Formula, Space group, measured, Functional, Result
CaMg3Br8, "R-3m, rhombohedral", -, r²SCAN+rVV10, nearest-neighbour Mg–Br distance 2.68 Å; nearest-neighbour Ca–Br distance 2.84 Å
LiAgF4, C2/m, -, r2SCAN, band gap E_g neglecting spin-orbit coupling (r2SCAN) 1.32 eV
YSc2Zr2, "P4/mbm, tetragonal", -, r2SCAN, average spin moment m_s per Zr site including the moments it induces 0.57 μ_B
cubic BaSnO3, "Pm-3m, cubic", volume 13.87 Å³/atom (diffraction), r2SCAN, average volume per atom 14.1 A^3/atom
PdAu2Zn8, "Imm2, orthorhombic", -, r2SCAN, interband imaginary permittivity ε″ at 0.5 eV 170; interband imaginary permittivity ε″ at 0.75 eV 68; interband imaginary permittivity ε″ at 1 eV 35; interband imaginary permittivity ε″ at 1.25 eV 24; interband imaginary permittivity ε″ at 1.5 eV 22; interband imaginary permittivity ε″ at 2 eV 22
LiYCu2P2, "P-3m1, trigonal", -, r2SCAN, Re(ε) at 633 nm 8.9; Im(ε) at 633 nm 15
Pb4Gd3BiO14, "R-3m, rhombohedral", -, r2SCAN, electron effective mass m_n* (density of states) 0.45 m_0; effective density of states in the conduction band at room temperature 7.5e+18 cm⁻³; spacing of the two lowest conduction bands in the spin channel of the CBM 1.92 eV; energy distance to the bottom of the conduction band of opposite spin 0.02 eV; effective hole mass 1.6 m_0; density of states effective mass of holes 2.1 m_0
MnRhIr6, P4/mmm, -, r2SCAN, max. atomic-sphere spin moment m_s 3.39 μ_B
Ni5Ru, "Pmmn, orthorhombic", -, r2SCAN, magnetization M 0.94 μB/atom
beta-Li3N, -, Li3N (P6/mmm): band gap 2.2 eV (300 K), HSE06, theoretical smallest direct gap 3.33 eV; bandgap calculated with spin–orbit coupling (SOC) 2.27 eV
Zn2Mn9O13, "P-1, triclinic", -, r²SCAN+U, formation energy per atom -1.95 eV atom⁻¹
KInSnCl6, "P312, trigonal", -, r²SCAN+rVV10 shifted to the HSE06 gap, static index of refraction (electronic only) 1.81; ε_∞ 3.29; index of refraction n for 589 nm light 1.86; optical anisotropy Δn in the long-wavelength limit 0.048; 589 nm birefringence 0.052; constringence 23